Simulation summary

## CaBe2B2O6 (space group P-1)
r2SCAN results
remark: without LO-TO splitting
highest Γ-point phonon frequency: 1338 cm^-1

## KBO2 (space group Fd-3m)
r2SCAN results
remark: without LO-TO splitting
highest Γ-point phonon frequency: 1074 cm^-1

## KBS2 (space group R-3c)
r2SCAN+rVV10 results
remark: without LO-TO splitting
highest Γ-point phonon frequency: 954 cm^-1

## MgKBr2Cl (space group Cmcm)
r2SCAN+rVV10 results
remark: without LO-TO splitting
highest Γ-point phonon frequency: 275 cm^-1

## K2GeF6 (space group P6_3mc)
r2SCAN results
remark: without LO-TO splitting
highest Γ-point phonon frequency: 639 cm^-1
measured: K2GeF6 (P-3m1): highest zone-centre phonon = 630 cm⁻¹ (powder, Raman)

## maleevite (BaSi2B2O8)
r2SCAN results
remark: without LO-TO splitting
highest Γ-point phonon frequency: 1164 cm^-1

## TiO2 (space group P21/c)
r2SCAN results
remark: without LO-TO splitting
highest Γ-point phonon frequency: 822 cm^-1
measured: TiO2 (rutile, P42/mnm): highest zone-centre phonon = 826 cm⁻¹ (B2g, highest Raman-active mode)

## PbRaF4 (space group Cm)
HSE06 results
remark: without LO-TO splitting
highest Γ-point phonon frequency: 287 cm^-1

## Ti2Nd2O5Se2 (space group I4/mmm)
r2SCAN results
remark: without LO-TO splitting
highest Γ-point phonon frequency: 865 cm^-1

## NaK3P2O6F2 (space group P-3m1)
r2SCAN+rVV10 results
remark: without LO-TO splitting
highest Γ-point phonon frequency: 1166 cm^-1

## In2Mg3N4 (space group P-3m1)
r2SCAN results
remark: without LO-TO splitting
highest Γ-point phonon frequency: 669 cm^-1

## LiZrPtTl (space group F-43m)
r2SCAN+rVV10 results
remark: without LO-TO splitting
highest Γ-point phonon frequency: 354 cm^-1

## fluorite-type PbF2
r2SCAN+rVV10 results
remark: without LO-TO splitting
highest Γ-point phonon frequency: 256 cm^-1
measured: highest zone-centre phonon = 257 cm⁻¹ (300 K, Raman scattering)

## ZrV2O7 (space group R-3)
r2SCAN results
remark: without LO-TO splitting
highest Γ-point phonon frequency: 1018 cm^-1
measured: ZrV2O7 (Pa-3): highest zone-centre phonon = 1023 cm⁻¹ (powder, 295 K, Raman)

## CaBa2Sb2 (space group P-3m1)
r2SCAN+rVV10 results
remark: without LO-TO splitting
highest Γ-point phonon frequency: 134 cm^-1

## La3BS6 (space group Cmc2_1)
r2SCAN results
remark: without LO-TO splitting
highest Γ-point phonon frequency: 586 cm^-1

## NbBiO4 (space group P-1)
r2SCAN results
remark: without LO-TO splitting
highest Γ-point phonon frequency: 885 cm^-1
measured: highest zone-centre phonon = 900 cm⁻¹ (powder, Raman scattering at room temperature)

## La2CdS4 (space group I-42d)
r2SCAN+rVV10 results
remark: without LO-TO splitting
highest Γ-point phonon frequency: 312 cm^-1

## PbLiCl3 (space group R3c)
r2SCAN results
remark: without LO-TO splitting
highest Γ-point phonon frequency: 268 cm^-1

## MgP2O6 (space group C2)
r2SCAN results
remark: without LO-TO splitting
highest Γ-point phonon frequency: 1271 cm^-1

## Ti2(CN2)N2 (space group P-3m1)
r2SCAN+rVV10 results
remark: without LO-TO splitting
highest Γ-point phonon frequency: 2101 cm^-1

## MgNaF3 (space group Pnma)
r2SCAN results
remark: without LO-TO splitting
highest Γ-point phonon frequency: 500 cm^-1

## elpasolite LaNaCs2Cl6
r2SCAN+rVV10 results
remark: without LO-TO splitting
highest Γ-point phonon frequency: 287 cm^-1

## Y2C3N6 (space group C2/m)
r2SCAN+D4 results
remark: without LO-TO splitting
highest Γ-point phonon frequency: 2108 cm^-1

## W2Tl2O7 (space group Amm2)
r2SCAN+rVV10 results
remark: without LO-TO splitting
highest Γ-point phonon frequency: 924 cm^-1

## elpasolite YNaRb2F6
HSE06 results
remark: without LO-TO splitting
highest Γ-point phonon frequency: 492 cm^-1

## AuBiO2 (space group C2/c)
r2SCAN+D4 results
remark: without LO-TO splitting
highest Γ-point phonon frequency: 620 cm^-1

## K2PtSe2 (space group Immm)
r2SCAN results
remark: without LO-TO splitting
highest Γ-point phonon frequency: 215 cm^-1

## NdPaO4 (space group P4/mmm)
r2SCAN results
remark: without LO-TO splitting
highest Γ-point phonon frequency: 621 cm^-1

## HfZnF6 (space group P2_1/c)
r2SCAN results
remark: without LO-TO splitting
highest Γ-point phonon frequency: 657 cm^-1

## brannerite-type V2ZnO6
r2SCAN+rVV10 results
remark: without LO-TO splitting
highest Γ-point phonon frequency: 935 cm^-1
measured: highest zone-centre phonon = 914 cm⁻¹ (powder, Raman)

## SnKF3 (space group Imm2)
r2SCAN results
remark: without LO-TO splitting
highest Γ-point phonon frequency: 430 cm^-1